Calculated properties

- alpha-Li3N: r²SCAN+D4 formation energy -0.47 eV atom⁻¹ [experimental value: formation enthalpy = -164.56 kJ/mol (298 K)]
- NdN [Fm-3m]: LAK (remark: 4f levels left out) calculated smallest direct band-gap energy E_g,dir 0.45 eV
- β-GaLiO2: PBE+D3 isotropic shear modulus 47.2 GPa, isotropic Young's modulus 121 GPa, Poisson's ratio of a randomly oriented polycrystal 0.281, stiffness matrix element C11 172 GPa, stiffness matrix element C12 71.4 GPa, stiffness matrix element C13 54.7 GPa
- Fe4Bi2O9 [Pbam]: B3LYP μ_spin(Fe) 3.93 μB, μ_spin(O) 0.20 μB [experimental value: ordered moment = 3.73 μB (single crystal, for Fe, 15 K, single-crystal neutron diffraction)]
- NiSO4 [Cmcm]: PBE+D3 (remark: D3 may have made this false) mean atomic volume 10.8 Å³/atom [experimental value: volume = 10.68 Å³/atom (diffraction)]
- LuCd4O(BO3)3 [Cm]: r²SCAN+D3 a 7.900 Å, unit-cell parameter b 15.666 Å, lattice constant c 3.429 Å, β angle 99.59 °
- Sn3Y5 [P6_3/mcm]: LAK mean atomic volume 29.7 Å³/atom [experimental value: volume = 28.03 Å³/atom (diffraction)]
- pyrite-type NiSe2 [Pa-3]: r²SCAN+rVV10 μ_spin(Ni) 1.19 μB
- Pd(IO3)2 [Pbca]: DFT (PBE) formation energy -0.25 eV atom⁻¹
- tetragonal TlS [I4/mcm]: OFR2 calculated band-gap energy 0.47 eV [experimental value: band gap = 0.9 eV]
- Cd3Cs2Te4 [Ibam]: PBE0 calculated smallest direct band-gap energy E_g,dir 3.06 eV [experimental value: band gap = 2.45 eV (direct)]
- NiB [Cmcm]: r²SCANh a 2.909 Å, unit-cell parameter b 7.288 Å, lattice constant c 2.949 Å [experimental value: a = 2.93 Å (oC8, on the paper's own axes)]
- IrCr3 [Pm-3n]: vdW-DF2 μ_spin(Cr) 1.26 μB
- B20 FeGe: vdW-DF-cx mean atomic volume 12.2 Å³/atom [experimental value: volume = 12.89 Å³/atom (diffraction)]
- Na2W2O7 [Cmce]: HSEsol mean atomic volume 14.2 Å³/atom [experimental value: volume = 14.36 Å³/atom (diffraction)]
- Hg3AsS4Cl [P6_3mc]: vdW-DF2 mean atomic volume 27.9 Å³/atom